strontium iron oxide SrFeO2 [P4/mmm]; DFT-r2SCAN; net magnetization: 0.87 μ_B/atom
SnS2, sheet, two layers, parallel, S over S; PBE+D3(BJ); a-axis length: 3.654 Å; mean NN distance: 2.579 Å; thickness between the outermost atoms: 9.564 Å; center-to-center interlayer distance: 6.595 Å
hafnium diselenide, atomically thin sheet, two layers, parallel, Se over Hf; revTPSS; calculated minimum direct energy gap: 1.480 eV
zirconium tantalum titanium silicide Zr2TaTiSi4 [Pm], 1 + 1 superlattice; DFT-r2SCAN (remark: doubtful: it includes the strain energy of another functional's geometry); E_f: -0.79 eV/atom
intermetallic SrTl2 [P63/mmc]; DFT-PBEsol; a-axis length: 5.102 Å; unit cell dimension c: 8.116 Å; density: 9.011 g/cm^3; mean NN distance: 3.154 Å; Sr–neighbour distance averaged over the 14 closest atoms: 3.658 Å; vs experimental value: a = 5.074, c = 8.217 Å (powder, diffraction)
copper silver gallium oxide CuAgGa2O4 [P3m1], 1 + 1 superlattice; MACE-MPA-0 (machine-learned potential); atomic volume: 13.2 Å3/atom
Ca2Cs2Br3Cl3 [P-3m1], 2 + 2 superlattice; DFT-PBE; E_f: -2.17 eV/atom
A15 Mo3Ge; DFT (LDA); atomic volume: 14.6 Å3/atom